CdHgS4Zn2 [Cm], +1.5% uniaxial strain along [010], other dimensions held; DFT-PBEsol (remark: without LO-TO splitting); highest zone-center phonon 310 cm⁻¹
CdMgO4Zn2 [Cmmm]; vdW-DF2 (remark: without LO-TO splitting); highest zone-center phonon 509 cm⁻¹
calcite-type CCdO3, at 6 GPa; DFT-PBEsol (remark: without LO-TO splitting); highest zone-center phonon 1425 cm⁻¹; vs measured: CCdO3 (R-3c) at ambient pressure: highest zone-centre phonon = 1393 cm⁻¹ (powder, Raman at ambient conditions)
O5Ta2 [Cmmm], +3% shear strain between [001] and [100]; r2SCAN+D3(BJ) (remark: without LO-TO splitting); highest zone-center phonon 866 cm⁻¹
CoRuScZr [P4mm]; PET-OMat-S (machine-learned potential) (remark: without LO-TO splitting); highest zone-center phonon 297 cm⁻¹
CRh3Sc [Pm-3m]; DFT-PBEsol (remark: without LO-TO splitting); highest zone-center phonon 452 cm⁻¹
AuBiIn [F-43m]; PET-OMat-S (machine-learned potential) (remark: without LO-TO splitting); highest zone-center phonon 88 cm⁻¹
Cd2SeTe3Zn2 [C2]; DFT-PBEsol (remark: without LO-TO splitting); highest zone-center phonon 201 cm⁻¹
PtV [P4/mmm], +2% biaxial strain in the (001) plane, other dimensions held; DFT-HSE06 (remark: without LO-TO splitting); highest zone-center phonon 222 cm⁻¹
As2NiSrTi [I-4m2]; PET-OMat-S (machine-learned potential) (remark: without LO-TO splitting); highest zone-center phonon 303 cm⁻¹
CaMn2Sb2 [P21/m], on the lattice of CaMn2Bi2; PET-OMat-S (machine-learned potential) (remark: without LO-TO splitting); highest zone-center phonon 200 cm⁻¹
FLaO3Se [P21/m]; DFT-PBEsol (remark: without LO-TO splitting); highest zone-center phonon 820 cm⁻¹
AsC2SZr4 [P-6m2]; MACE-MPA-0 (machine-learned potential) (remark: without LO-TO splitting); highest zone-center phonon 436 cm⁻¹
Ag4Cl5Na [I4/mmm], +0.75% uniaxial strain along [001]; GFN1-xTB (tight binding) (remark: without LO-TO splitting); highest zone-center phonon 226 cm⁻¹
YHg2 [P6/mmm]; DFT-HSE06 (remark: without LO-TO splitting); highest zone-center phonon 135 cm⁻¹
AgCu4Hf [F-43m]; MACE-MPA-0 (machine-learned potential) (remark: without LO-TO splitting); highest zone-center phonon 297 cm⁻¹
GeTi [P213]; DFT-PBEsol (remark: without LO-TO splitting); highest zone-center phonon 300 cm⁻¹
TiNH [F-43m]; SevenNet-0 (machine-learned potential) (remark: without LO-TO splitting); highest zone-center phonon 928 cm⁻¹
WNi3 [I4/mmm]; GAM (remark: without LO-TO splitting); highest zone-center phonon 288 cm⁻¹
HfS6SnZr [R3], at 0.5 GPa; rVV10 (remark: without LO-TO splitting); highest zone-center phonon 319 cm⁻¹
Sc6Al2NO [Fm-3m]; DFT-HSE06 (remark: without LO-TO splitting); highest zone-center phonon 528 cm⁻¹
CuHg2InSe4 [I-42m], on the lattice of CuHg2GaSe4; DFT-r2SCAN (remark: without LO-TO splitting); highest zone-center phonon 219 cm⁻¹
As4Si3 [P63/m]; DFT-r2SCAN (remark: without LO-TO splitting); highest zone-center phonon 420 cm⁻¹
Al3N2Sb [P3m1], on the lattice of Al3N2As; DFT-PBEsol (remark: without LO-TO splitting); highest zone-center phonon 750 cm⁻¹